Simulation summary

At the SCAN level, rock-salt YbSe in Fm-3m shows a unit cell dimension a of 5.782 Å. Experimentally, YbSe (Fm-3m) has a = 5.66 Å (diffraction). According to PBE0, L21 Ni2TiGa has a mean atomic volume of 12.4 Å3/atom. In experiments on Ni2TiGa (Fm-3m), the volume is 12.71 Å³/atom (diffraction). According to HSE06+D3, IrAs3 in Im-3 has a theoretical electronic band gap of 0.79 eV. At the HSE06 level, La5Ge3 in P63/mcm shows a mean atomic volume of 30.7 Å3/atom. According to HSEsol, cubic spinel CdIn2O4 has a mean atomic volume of 13.5 Å3/atom. In the lab, it shows a volume of 13.75 Å³/atom (diffraction). According to B3LYP, orthorhombic perovskite NaMgF3 has a theoretical smallest direct gap of 9.41 eV. At the rev-vdW-DF2 level, cryolite (Na3AlF6) shows a formation energy from the elements of -3.25 eV atom⁻¹. Experiment gives Na3AlF6 (P21/c) a formation enthalpy of -3305.4 kJ/mol (298 K). At the HSE06 level, alpha-Ta2C in P-3m1 shows a formation energy from the elements of -0.75 eV atom⁻¹. As measured, it has a formation enthalpy of -0.701 eV/atom (298 K). According to MACE-MPA-0 (a learned potential that was trained on PBE), at its own relaxed structure and not DFT's, cubic LaH2 has a formation energy from the elements of -0.63 eV atom⁻¹. Measurements on it find a formation enthalpy of -49.6 kcal/mol (dissociation pressure). According to r2SCANh, Li3Al2 in R-3m has a mean atomic volume of 16.2 Å3/atom. According to revPBE, zinc-blende AlAs has a formation energy from the elements of -0.47 eV atom⁻¹. In the lab, it shows a formation enthalpy of -116.3 kJ/mol (cubic, 298 K). According to BEEF-vdW, m-GaTe has a formation energy from the elements of -0.38 eV atom⁻¹. Experimentally, it has a formation enthalpy of -78.8 kJ/mol (298 K, calorimetry). At the SCAN level, cubic BAs in F-43m shows a C33 of 292 GPa, a C44 of 159 GPa and a C66 of 159 GPa. Experimentally, it has a C44 of 149 GPa (zinc blende, single crystal, 300 K, picosecond ultrasonics with literature bulk modulus). According to PBE+D3, MnP-type CoP has a mean atomic volume of 11.1 Å3/atom. When CoP (Pnma) is measured, the volume is 11.66 Å³/atom (diffraction). At the revPBE level, Pb3(B3O7)(NO3) in Pnma (remark: it relaxed far from the starting structure) shows a formation energy from the elements of -1.49 eV atom⁻¹. According to revTPSS, SeCl4 in C2/c (remark: it relaxed far from the starting structure) has a mean atomic volume of 42.1 Å3/atom. In experiments on SeCl4 (C2/c), the volume is 27.18 Å³/atom (diffraction). At the r²SCAN level, wolframite-type NiWO4 shows a formation energy from the elements of -1.98 eV atom⁻¹. As measured, it has a formation enthalpy of -1128.8 kJ/mol (monoclinic, 298 K). At the r2SCAN+U with independent particles and r2SCAN+U's gap level, Gd2CuO4 in I4/mmm (geometry: r2SCAN+U) (remark: at long wavelengths) shows an optical refractive index of 2.39 and a refractive index anisotropy (Δn) of 0.415. According to revPBE+D3, Y5Pb3 in P63/mcm has a unit cell dimension a of 8.954 Å and a c lattice constant of 6.518 Å. According to vdW-DF3-opt2, ε-FeSi in P213 has a unit cell dimension a of 4.431 Å. When FeSi (P213) is measured, a = 4.489 Å (B20, 298 K). According to BEEF-vdW, SmCrO3 in Pnma (remark: 4f levels left out) has a theoretical electronic band gap of 1.66 eV. At the HSEsol level, tetragonal TlSe shows a theoretical smallest direct gap of 0.95 eV. In the lab, it shows a smallest direct gap of 1.05 eV (along c, polarised optical measurement). According to r2SCAN0, AgIO3 in Pca21 has a theoretical electronic band gap of 5.09 eV. Experimentally, it has a band gap of 3.4 eV (approximate value). According to PBE0, Cd4P2I3 in Pbca has a unit cell dimension a of 12.701 Å, a lattice parameter b of 13.085 Å and a c lattice constant of 12.812 Å. In experiments on it, a = 12.654, b = 12.89, c = 12.725 Å (diffraction, on the paper's own axes).